Calculated properties

## Fe4NiGa2 in No. 166, -1.5% biaxial strain in the (0001) plane
PBEsol+DMFT results
largest lasting moment of a d shell in the paramagnet: 1.947 μB
largest instantaneous moment of a d shell: 2.403 μB

## Pb2CdBeSe4 in No. 156
PBEsol results
volume: 28.8 Å³/atom

## Y2SnC in No. 194, -3.6% uniaxial strain along [11-20]
PET-OMat-S (machine-learned potential) results
volume: 22.1 Å³/atom

## ordered CdSe0.2Te0.8 in No. 119
HSE06 results
calculated band gap: 1.39 eV
lab value: CdSe0.2Te0.8 (alloy, F-43m): band gap 1.43 eV (photoluminescence)

## Y2Co4In3 in No. 164
AM05 results
net moment: 0.34 μB/atom

## BaZnO2 in No. 152, +1% uniaxial strain along [0001]
MACE-MPA-0 (machine-learned potential) results
energy relative to the unstrained cell: 0.414 meV/atom
uniaxial stress, positive in tension: 0.751 GPa

## anticotunnite Li2O
MVS results
remark: doubtful
hole mass (harmonic mean over directions): 1.578 m_e

## Li2TeCl6 in No. 162, P-31m order with 33% unlike pairs
HSE06+D3(BJ) results
remark: doubtful: it includes the strain energy of another functional's geometry
energy relative to the P-31m order with 67% unlike pairs: 433.6 meV/atom

## MgZnSiO4 in No. 8
HSE06 results
calculated band gap: 4.46 eV

## Ce2Pt4ZnSn3 in No. 115
r2SCAN results
net moment: 0.20 μB/atom

## Ba5V5O14 in P-3m1
vdW-DF2 results
remark: doubtful: so small a gap may close between the k-points
calculated band gap: 0.03 eV

## C3H9ISn in No. 11
vdW-DF-cx results
remark: doubtful
mean electron mass: 0.82 m_e